Calculated properties

Q: What does HSE06@PBE give for the (0001) surface of alpha-Ga2O3 in R-3c (4.5 Å film)?
A: The E_vac − E_VBM is 7.47 eV.

Task: estimate the PBEsol result for a (11-20) slab of rhombohedral GaVC2 (gallium vanadium carbide) in R3m, rhombohedral (6.6 Å thick film).
Answer: E_vac − E_VBM 4.39 eV

Q: What does SCAN give for a 2D form of monoclinic Sn2GeSe6 in C2/m, monoclinic (1L nanosheet)?
A: The E_vac − E_VBM is 6.11 eV.

Q: What does WC give for the (010) surface of CdSbS2Br in C2/m (5.9 Å film)?
A: The E_vac − E_VBM is 5.74 eV.

Q: What does PBE give for a (1 0 0) slab of orthorhombic GaAl4As5 (gallium aluminum arsenide) in Imm2, orthorhombic (4.1 Å thick film)?
A: The E_vac − E_VBM is 5.55 eV.

As measured, GaSe (phase not stated) has an ionisation energy of 5.4 eV.
Q: What does LDA give for a sheet of beta-GaSe in P63/mmc (1 layer)?
A: The E_vac − E_VBM is 6.07 eV.

Q: What does r²SCAN give for the (001) surface of monoclinic HfO2 in P21/c (13.2 Å film)?
A: The E_vac − E_VBM is 7.36 eV.

Q: What does PBEsol give for a 2D form of magnesium aluminium hydride?
A: The E_vac − E_VBM is 7.73 eV.

Task: estimate the PBEsol result for a sheet of In2BrCl (remark: doubtful).
Answer: E_vac − E_VBM 4.81 eV

Q: What does HSE06@PBE give for the (10-10) surface of Ga3PAs2 in P63mc (3.4 Å film)?
A: The E_vac − E_VBM is 5.72 eV.

Q: What does WC give for the (110) surface of zinc-blende SiGe in F-43m (4.0 Å film, hydrogen-capped)?
A: The E_vac − E_VBM is 5.02 eV.

Q: What does LDA give for a 2D form of rhombohedral GeBiSbTe4 in R3m, rhombohedral (N = 2 layers) (remark: doubtful)?
A: The E_vac − E_VBM is 5.38 eV.

Q: What does PBE give for a (11-20) slab of trigonal KTlBr2 (potassium thallium bromide) in P-3m1, trigonal (6.8 Å thick film)?
A: The E_vac − E_VBM is 5.26 eV.

Q: What does BLYP give for the silver(I) perrhenate scheelite (0 0 1) surface (8.7 Å thick film)?
A: The E_vac − E_VBM is 7.38 eV.

Task: estimate the PBE result for the theta-aluminum(III) oxide (1 0 0) surface (11.6 Å thick film).
Answer: E_vac − E_VBM 6.93 eV

Q: What does HSE06@PBE give for the (11-20) surface of In2PAs in P3m1 (6.3 Å film)?
A: The E_vac − E_VBM is 5.70 eV.

Task: estimate the PBE result for a (0 1 0) slab of orthorhombic Sc4AlInN6 (scandium aluminum indium nitride) in Cmmm, orthorhombic (20.2 Å thick film).
Answer: E_vac − E_VBM 3.82 eV

Task: estimate the PBEsol result for the (11-20) surface of Ge3SSeTe in P3m1 (4.0 Å film).
Answer: E_vac − E_VBM 4.79 eV

Task: estimate the PBE+D3 result for a 2D form of orthorhombic InGaSe2 (indium gallium selenide) in Pmn21, orthorhombic (N = 2 layers).
Answer: E_vac − E_VBM 5.56 eV

Q: What does PW91 give for a (001)-oriented slab of ScLuO3 (scandium lutetium oxide) (~12 Å thick, indexed on the ordered crystal's axes, outermost O replaced by Se)?
A: The E_vac − E_VBM is 4.80 eV.

Task: estimate the PBE+D3(BJ) result for a sheet of As2Se3 in P21/c (3 layers).
Answer: E_vac − E_VBM 5.03 eV

As measured, WS2 (R3m) has an ionisation energy of 5.74 eV (film, 1 layer).
Q: What does PBE0@PBE give for a sheet of 2H-WS2 in P63/mmc (2 layers)?
A: The E_vac − E_VBM is 5.95 eV.

Q: What does PBEsol give for the monoclinic GeSiO4 (0 0 1) surface in P21/c, monoclinic (7.0 Å thick film)?
A: The E_vac − E_VBM is 7.18 eV.

Q: What does HSE06@PBE give for a 2D form of rhombohedral Bi2SeTe2 in R3m, rhombohedral (N = 3 layers) (remark: doubtful)?
A: The E_vac − E_VBM is 5.85 eV.